DFT results

TiP-type zirconium monoarsenide, shear strain of +3.6% between the [11-20] and [0001] directions
functional: WC
density of states within about 0.2 eV of the Fermi level: 0.323 states/eV per atom

antiperovskite AgMn3N
functional: hybrid DFT (HSE06)
remark: not the ground state
density of states within about 0.2 eV of the Fermi level: 0.139 states/eV per atom
spin polarisation near the Fermi level: -36.23 %
largest spin moment on one atom: 3.707 μB
expt.: ordered moment = 3.1 μB (powder, for Mn, 4.2 K, neutron diffraction)